First-principles data

cubic MnO$_3$Sr | PBE (remark: not the ground state) | isotropic Poisson ratio (VRH): 0.243 | longitudinal wave velocity of the polycrystalline aggregate: 7.309 km/s | transverse sound velocity v$_t$ of the polycrystalline aggregate: 4.257 km/s | θ$_D$^el: 625.8 K
rock-salt SbY (Fm$\bar{3}$m) | PBEsol | isotropic Poisson ratio (VRH): 0.259 | longitudinal wave velocity of the polycrystalline aggregate: 4.353 km/s | transverse sound velocity v$_t$ of the polycrystalline aggregate: 2.485 km/s | θ$_D$^el: 268.7 K
hcp Li | PBEsol (remark: doubtful) | isotropic Poisson ratio (VRH): 0.353 | transverse sound velocity v$_t$ of the polycrystalline aggregate: 2.794 km/s | θ$_D$^el: 344.4 K; vs measured: Debye temperature 355 K (hcp, calorimetric, low-temperature limit); Li (Im-3m): transverse speed of sound 2.29 km/s (polycrystal, 295 K, ultrasonic pulse-echo); Li (bcc, Im-3m): Poisson's ratio 0.36 (298 K)
perovskite cesium cadmium fluoride | r2SCAN | isotropic Poisson ratio (VRH): 0.310 | longitudinal wave velocity of the polycrystalline aggregate: 4.324 km/s | transverse sound velocity v$_t$ of the polycrystalline aggregate: 2.268 km/s | θ$_D$^el: 287.8 K; vs measured: Poisson's ratio 0.307 (perovskite (cubic), 298 K, Hill average from single-crystal constants, ultrasonic pulse), longitudinal speed of sound 4.226 km/s (perovskite (cubic), 298 K, Hill average from single-crystal constants, ultrasonic pulse), Debye temperature 284.2 K (perovskite (cubic), 298 K, from elastic constants, from room-temperature elastic constants, Hill average)
NNb (Fm$\bar{3}$m) | r2SCAN | isotropic Poisson ratio (VRH): 0.340 | longitudinal wave velocity of the polycrystalline aggregate: 7.671 km/s | transverse sound velocity v$_t$ of the polycrystalline aggregate: 3.776 km/s | θ$_D$^el: 567.4 K; vs measured: Poisson's ratio 0.26 (sound velocity), Debye temperature 363 K (calorimetric, heat capacity); NNb (hexagonal epsilon-NNb, P63/mmc): longitudinal speed of sound 8.77 km/s (ceramic, 300 K, ultrasonic interferometry), transverse speed of sound 4.91 km/s (ceramic, 300 K, ultrasonic interferometry)
PbGeO3 (Pm-3m) | r2SCAN | isotropic Poisson ratio (VRH): 0.243 | longitudinal wave velocity of the polycrystalline aggregate: 6.256 km/s | transverse sound velocity v$_t$ of the polycrystalline aggregate: 3.646 km/s | θ$_D$^el: 537.1 K
C15 Al$_2$Y | LDA | isotropic Poisson ratio (VRH): 0.193 | longitudinal wave velocity of the polycrystalline aggregate: 6.552 km/s | transverse sound velocity v$_t$ of the polycrystalline aggregate: 4.040 km/s | θ$_D$^el: 496.4 K; vs measured: Debye temperature 473 K (MgCu2 type, calorimetric, specific heat)
CsCl-type AgZn | LDA | isotropic Poisson ratio (VRH): 0.395
PdSnTi (F$\bar{4}$3m), on the lattice of HfPdSn | optB88-vdW | isotropic Poisson ratio (VRH): 0.302 | longitudinal wave velocity of the polycrystalline aggregate: 4.325 km/s | transverse sound velocity v$_t$ of the polycrystalline aggregate: 2.304 km/s | θ$_D$^el: 274.7 K
B2 AuZn (Pm$\bar{3}$m) | r2SCAN | isotropic Poisson ratio (VRH): 0.415
cubic O$_3$PbTi | LDA | isotropic Poisson ratio (VRH): 0.281 | longitudinal wave velocity of the polycrystalline aggregate: 6.351 km/s | transverse sound velocity v$_t$ of the polycrystalline aggregate: 3.505 km/s | θ$_D$^el: 511.3 K; vs measured: O3PbTi (tetragonal perovskite, P4mm): Poisson's ratio 0.2; O3PbTi (P4mm): Debye temperature 337 K (polycrystal, calorimetric, specific heat)
rock-salt PbSe (Fm-3m) | PBEsol | isotropic Poisson ratio (VRH): 0.264 | longitudinal wave velocity of the polycrystalline aggregate: 3.352 km/s | transverse sound velocity v$_t$ of the polycrystalline aggregate: 1.899 km/s | θ$_D$^el: 206.1 K; vs measured: Poisson's ratio 0.29 (300 K, from measured sound speeds, ultrasonic pulse-echo), longitudinal speed of sound 3220 m/s (NaCl type), transverse speed of sound 1760 m/s, or 1.76 km/s (NaCl type), Debye temperature 156 K (0 K)
rock-salt NSc | WC | isotropic Poisson ratio (VRH): 0.188 | longitudinal wave velocity of the polycrystalline aggregate: 9.986 km/s | transverse sound velocity v$_t$ of the polycrystalline aggregate: 6.190 km/s | θ$_D$^el: 908.3 K; vs measured: Debye temperature 721 K
CdF$_3$Li (Pm$\bar{3}$m) | BLYP | isotropic Poisson ratio (VRH): 0.376
rock-salt AgCl (Fm-3m) | PBE+D3 | isotropic Poisson ratio (VRH): 0.417 | longitudinal wave velocity of the polycrystalline aggregate: 3.290 km/s | transverse sound velocity v$_t$ of the polycrystalline aggregate: 1.244 km/s | θ$_D$^el: 151.5 K; vs measured: Poisson's ratio 0.41 (cerargyrite), longitudinal speed of sound 3.114 km/s (rock salt, 295 K, Hill average of single-crystal elastic constants, ultrasonic pulse), transverse speed of sound 1.194 km/s (rock salt, 295 K, Hill average of single-crystal elastic constants, ultrasonic pulse), Debye temperature 183 K
BiO$_3$Ti (Pm$\bar{3}$m) | PBEsol | isotropic Poisson ratio (VRH): 0.389 | longitudinal wave velocity of the polycrystalline aggregate: 5.538 km/s | transverse sound velocity v$_t$ of the polycrystalline aggregate: 2.361 km/s | θ$_D$^el: 346.2 K
AsGa | LDA | isotropic Poisson ratio (VRH): 0.241 | empirically estimated Vickers hardness: 6.931 GPa | longitudinal wave velocity of the polycrystalline aggregate: 4.989 km/s | transverse sound velocity v$_t$ of the polycrystalline aggregate: 2.914 km/s | θ$_D$^el: 342.3 K; vs measured: Poisson's ratio 0.29 (sphalerite), Knoop hardness 750 kgf/mm² (50 g load), longitudinal speed of sound 5.12 km/s, transverse speed of sound 3.35 km/s (300 K), Debye temperature 348 K (zinc blende, from elastic constants)
cubic perovskite AgF$_3$Ni | PBEsol (remark: doubtful) | isotropic Poisson ratio (VRH): 0.389 | longitudinal wave velocity of the polycrystalline aggregate: 4.795 km/s | transverse sound velocity v$_t$ of the polycrystalline aggregate: 2.047 km/s | θ$_D$^el: 302.7 K
MgCl2 (Pnnm) | PBEsol (remark: doubtful) | isotropic Poisson ratio (VRH): 0.250
GdNiSb (F$\bar{4}$3m) | PBEsol | isotropic Poisson ratio (VRH): 0.253 | longitudinal wave velocity of the polycrystalline aggregate: 4.418 km/s | transverse sound velocity v$_t$ of the polycrystalline aggregate: 2.541 km/s | θ$_D$^el: 304.9 K
AlInO$_3$ (Pm$\bar{3}$m) | r2SCAN | isotropic Poisson ratio (VRH): 0.287 | longitudinal wave velocity of the polycrystalline aggregate: 7.315 km/s | transverse sound velocity v$_t$ of the polycrystalline aggregate: 4.000 km/s | θ$_D$^el: 619.5 K
AlSb (F-43m) | optB86b-vdW | isotropic Poisson ratio (VRH): 0.268 | empirically estimated Vickers hardness: 4.286 GPa | longitudinal wave velocity of the polycrystalline aggregate: 4.651 km/s | transverse sound velocity v$_t$ of the polycrystalline aggregate: 2.617 km/s | θ$_D$^el: 279.6 K; vs measured: Poisson's ratio 0.268 (isotropic average of measured elastic constants), Knoop hardness 4 GPa, longitudinal speed of sound 4.91 km/s, transverse speed of sound 2.84 km/s, Debye temperature 292 K (zincblende, 300 K)
rock-salt CHf | MS2 | isotropic Poisson ratio (VRH): 0.192 | longitudinal wave velocity of the polycrystalline aggregate: 6.368 km/s | transverse sound velocity v$_t$ of the polycrystalline aggregate: 3.932 km/s | θ$_D$^el: 559.9 K; vs measured: Poisson's ratio 0.166 (NaCl type, 298 K, sample density 11.94 g/cm3, not fully dense), Debye temperature 461 K (NaCl type, 298 K, diffraction, X-ray Debye-Waller factors)
alpha-CsCl (Pm-3m) | PBE | isotropic Poisson ratio (VRH): 0.303 | longitudinal wave velocity of the polycrystalline aggregate: 2.895 km/s | transverse sound velocity v$_t$ of the polycrystalline aggregate: 1.538 km/s | θ$_D$^el: 156.5 K; vs measured: Poisson's ratio 0.264 (isotropic value compiled from measured elastic data), longitudinal speed of sound 2.82 km/s (CsCl type, 286 K, Hill average from single-crystal constants, ultrasonic pulse), transverse speed of sound 1.585 km/s (CsCl structure, polycrystal, derived from elastic constants and density, VRH average), Debye temperature 166 K
Ca$_3$O$_4$Zn (Pm$\bar{3}$m) | PBEsol | isotropic Poisson ratio (VRH): 0.237 | longitudinal wave velocity of the polycrystalline aggregate: 7.529 km/s | transverse sound velocity v$_t$ of the polycrystalline aggregate: 4.419 km/s | θ$_D$^el: 624.9 K
pyrite-type PdSe$_2$, started as Pbca | vdW-DF-C09 | isotropic Poisson ratio (VRH): 0.375 | longitudinal wave velocity of the polycrystalline aggregate: 4.134 km/s | transverse sound velocity v$_t$ of the polycrystalline aggregate: 1.849 km/s | θ$_D$^el: 228.4 K
rock-salt InN (Fm-3m) | r2SCAN | isotropic Poisson ratio (VRH): 0.254 | longitudinal wave velocity of the polycrystalline aggregate: 6.263 km/s | transverse sound velocity v$_t$ of the polycrystalline aggregate: 3.595 km/s | θ$_D$^el: 509.9 K; vs measured: InN (P63mc): Debye temperature 660 K (298 K)
CaFeH$_6$Mg (F$\bar{4}$3m) | r2SCAN | isotropic Poisson ratio (VRH): 0.220 | longitudinal wave velocity of the polycrystalline aggregate: 7.042 km/s | transverse sound velocity v$_t$ of the polycrystalline aggregate: 4.222 km/s | θ$_D$^el: 686.8 K
gray tin (Sn) | PBEsol | isotropic Poisson ratio (VRH): 0.276 | empirically estimated Vickers hardness: 3.347 GPa | longitudinal wave velocity of the polycrystalline aggregate: 3.559 km/s | transverse sound velocity v$_t$ of the polycrystalline aggregate: 1.981 km/s | θ$_D$^el: 201.0 K; vs measured: Debye temperature 210 K (gray); Sn (I41/amd): Vickers hardness 5 kgf/mm², longitudinal speed of sound 3380 m/s (293 K), transverse speed of sound 1.67 km/s (298 K); Sn (tetragonal, I41/amd): Poisson's ratio 0.33 (298 K)
Mg2Pb (Fm-3m), on the lattice of Mg2Sn | r2SCAN | isotropic Poisson ratio (VRH): 0.222 | longitudinal wave velocity of the polycrystalline aggregate: 4.105 km/s | transverse sound velocity v$_t$ of the polycrystalline aggregate: 2.455 km/s | θ$_D$^el: 273.6 K; vs measured: unstrained Mg2Pb (Fm-3m): Poisson's ratio 0.21, Debye temperature 244 K (300 K)
cubic BP | PBE | isotropic Poisson ratio (VRH): 0.123 | empirically estimated Vickers hardness: 24.55 GPa | longitudinal wave velocity of the polycrystalline aggregate: 11.31 km/s | transverse sound velocity v$_t$ of the polycrystalline aggregate: 7.420 km/s | θ$_D$^el: 1065 K; vs measured: Poisson's ratio 0.19, Knoop hardness 3200 kgf/mm², or 31.38 GPa (100 g load), Debye temperature 985 K
rock-salt MgSe | PBE | isotropic Poisson ratio (VRH): 0.222 | longitudinal wave velocity of the polycrystalline aggregate: 5.322 km/s | transverse sound velocity v$_t$ of the polycrystalline aggregate: 3.182 km/s | θ$_D$^el: 380.7 K